Computed values

Crystal  Symmetry  System  Functional  Remark  V/N [Å³/atom]  experimental value
tetragonal TiSiO4  No. 109  (100) plane strained biaxially by +0.75%  DFT-PBE  -  9.5  -
HgMnSi  F-43m  -  DFT-r2SCAN  not the ground state  20.3  -
orthorhombic HfZrSi2O8  No. 47  -  SevenNet-0 (machine-learned potential)  -  10.7  -
orthorhombic Ag2PbGeTe4  No. 40  (001) plane strained biaxially by -0.8%  DFT-r2SCAN  -  31.5  -
monoclinic Se  No. 12  -  DFT-r2SCAN  -  22.9  Se (P21/c): volume 29.81 Å³/atom (299 K, diffraction)
trigonal gadolinium scandium oxide (GdScO3)  No. 156  -  DFT-PBEsol  -  12.4  GdScO3 (Pnma): volume 12.47 Å³/atom (diffraction)
cubic K2SiF6  -  -  BLYP  -  15.0  volume 14.99 Å³/atom (diffraction)
CaReH9  P63/mmc  -  DFT-PBEsol  -  7.9  -
orthorhombic platinum palladium silicide (PtPdSi2)  No. 26  (010) plane strained biaxially by +2.4%  SevenNet-0 (machine-learned potential)  -  15.6  -
cubic Y-Cd compound YCd3  No. 225  3 GPa  DFT-r2SCAN  -  21.7  YCd3 (Fm-3m) at ambient pressure: volume 25.45 Å³/atom (diffraction)
zinc-blende GaSb  F-43m  +3% uniaxial strain along [001]  DFT-PBE  -  30.3  -
orthorhombic perovskite BaTiO3  -  (001) plane strained biaxially by -0.8%  rigid-ion Morse (force field)  doubtful  12.7  unstrained BaTiO3 (Amm2): volume 12.87 Å³/atom (diffraction)
tetragonal Rb2Sn2H5Br  No. 123  2 GPa  PET-OMAD-S (machine-learned potential)  -  19.2  -
tetragonal magnesium zinc bismuth sulfide (MgZn3Bi2S)  No. 123  -  DFT-r2SCAN  -  25.7  -
rhombohedral ordered Sn1.5Ge1.5N4  No. 146  -  PET-OMat-S (machine-learned potential)  -  13.6  -
trigonal W2SSe2Te  No. 156  P3m1 configuration, 0% heteroatomic pairs  PET-MAD-S 1.6+D3(BJ) (machine-learned potential)  -  21.0  -